Simulation summary

trigonal Mo2W (P-3m1, trigonal), chromium at the tungsten position, 1 in 9
functional: r²SCAN
mean density of states in a window of roughly ±0.4 eV centred on EF: 0.577 states/eV per atom

HfPt2Se3S2Te (Cm)
functional: PBE+D3(BJ)
atomic volume: 21.9 Å³/atom

tetragonal TiZrSr2O6 (I4/m, tetragonal), (100) surface plane, 8.4 Å film
functional: PBE
remark: doubtful: it includes the strain energy of another functional's geometry
γ_surf: 1.00 J/m2

trigonal Zn3CdS3Te (P3m1, trigonal), arsenic at the tellurium position, 1 in 4
functional: PBEsol
ΔE_sub: 0.62 eV

WC-type TaC
functional: PBEsol
mean density of states in a window of roughly ±0.4 eV centred on EF: 0.737 states/eV per atom
VRH shear modulus G: 148.9 GPa
aggregate Young's modulus Y (VRH): 385.0 GPa
second-order elastic constant C11: 541.4 GPa
second-order elastic constant C12: 185.6 GPa
second-order elastic constant C13: 143.8 GPa
lab value: TaC (Fm-3m): shear modulus = 216 GPa (room-temperature experiment of Brown et al. 1966), Young's modulus = 560 GPa

AuYS2 (P3m1), (11-20) surface, 8.8 Å film
functional: revPBE
remark: doubtful: the cells may differ in a second way, such as a distortion that only some of them made, so their differences needn't come from the stated change
computed energy gap: 0.69 eV

orthorhombic ordered Ge0.125Si0.875 (Amm2, orthorhombic), neutral lithium interstitial, 32-atom cell
functional: PBEsol
largest displacement of a host atom: 0.091 Å

Rb2O (R-3m), (10-11) surface, 14.6 Å film
functional: HSE06@PBE
remark: doubtful: the step to a band edge, which was taken from another method's bands, may not hold here
computed smallest valence-to-conduction band gap at the same k-point: 1.607 eV

ReRu3 (P63/mmc), (0001) surface, 6.5 Å film
functional: r²SCAN
mean density of states in a window of roughly ±0.2 eV centred on EF: 0.696 states/eV per atom

monoclinic ordered SnS0.5Se1.5 (Pm, monoclinic), neutral antisite tin on the selenium sublattice (site 2 of 3), 24-atom cell
functional: PBE+D3(BJ)
mean outward NN displacement Δr around the defect: 0.052 Å
largest displacement of a host atom: 0.611 Å

HfZr2W3N6 (P3)
functional: PET-MAD-S 1.6 (machine-learned potential)
vt (polycrystal): 3.633 km/s
elastic Debye temperature θD: 530.3 K

orthorhombic ordered ZnSe0.5Te0.5 (Pmn21, orthorhombic), (100) surface plane, 4.1 Å film
functional: MACE-MPA-0 (machine-learned potential)
γ_surf: 0.17 J/m2

orthorhombic Ti2ZrHfPb4O12 (Imm2, orthorhombic)
functional: r²SCAN
remark: doubtful: it includes the strain energy of another functional's geometry
alloy formation enthalpy from the Amm2 parent compounds Pb2ZrTiO6 and Pb2HfTiO6: 0.108 meV atom⁻¹

cinnabar HgTe, (10-10) surface plane, 5.2 Å film
functional: PBEsol
mean distance to the closest neighbouring atom: 2.804 Å
film thickness measured between the outermost atomic centers: 4.717 Å
separation of the closest pair of atoms: 2.764 Å

CsCl-type RbBr, (110) surface plane, 11.5 Å film
functional: PBE
ionization potential (IP): 4.99 eV

monoclinic Ge3Hf2SiN8 (C2, monoclinic)
functional: LDA
avg. distance from Si to its 4 NNs: 1.745 Å
avg. distance from Hf to its 4 NNs: 2.105 Å

wurtzite LiCl, (10-10) surface plane, 13.6 Å film
functional: r²SCAN
computed smallest valence-to-conduction band gap at the same k-point: 6.461 eV
lab value: bulk LiCl (NaCl structure, Fm-3m): band gap = 9.4 eV

Sn2Co, film, in (101) orientation,, about 8 Å thick
functional: PBE
workfunction: 4.27 eV

rhombohedral InTe (R3m, rhombohedral), two-dimensional crystal, 3 layers
functional: PBE+D3(BJ)
cleavage energy Ecl: 0.31 J/m2

monoclinic GaCuSSe (Cc, monoclinic)
functional: PBE
hole eff. mass (directional harmonic avg.): 0.252 m_0

Mn2ZnAl (P4/mmm)
functional: PBEsol
lowest optical phonon frequency at Γ (imaginary shown as negative): 178.2 cm-1

periclase (MgO)
functional: PBEsol0
computed widest gap in the density of states around EF: 7.163 eV
computed energy gap between occupied and unoccupied states: 7.163 eV
lab value: band gap = 8.0 eV (rock-salt, approximate value)

6H-ZnS, (10-10) surface plane, 7.8 Å film
functional: LDA
remark: doubtful: it includes the strain energy of another functional's geometry
γ_surf: 1.06 J/m2

WTa2S6, two-dimensional crystal
functional: PBE+SOC
workfunction: 5.84 eV